PBEsol predicts that CsTmZnTe3 (Cmcm) has a formation energy from the elements of -1.1 eV per atom.

As measured, CaH2 (Pnma) has a = 5.995, b = 3.598, c = 6.806 Å (293 K, diffraction, on the paper's own axes). revPBE+D3 gives α-calcium dihydride a lattice constant a of 5.768 angstrom, a unit cell dimension b of 3.510 angstrom and a unit-cell edge length c of 6.662 angstrom.

Experimentally, LaV2Al20 (Fd-3m) has a volume of 16.99 Å³/atom (293 K, diffraction). HSEsol gives LaV2Al20 (Fd-3m) a cell volume per atom of 16 Å^3/atom.

When ZrCo2 (Fd-3m) is measured, a = 6.95 Å. rVV10 predicts that C15 ZrCo2 has a lattice constant a of 6.937 angstrom.